Computed values

We ran HSE06@PBE on cubic cesium antimonide and found that its theoretical lowest direct bandgap is 1.810 eV. Experimentally, Cs3Sb (alloy, Fd-3m) has a band gap of 1.6 eV (300 K).
We ran HSEsol on Ga3P2Sb [I-4m2] (on the lattice of Ga3As2Sb) and found that its theoretical lowest direct bandgap is 0.882 eV. As measured, Ga3P2Sb (alloy, F-43m) has a band gap of 1.7 eV (film, spectroscopic ellipsometry).
We ran RPBE on lithium hydride (LiH) [Fm-3m, No. 225] (+2% biaxial strain in the (001) plane) and found that its theoretical lowest direct bandgap is 3.146 eV.
We ran PBE0@PBE on GeZrO4 [P-4m2] and found that its theoretical lowest direct bandgap is 3.284 eV.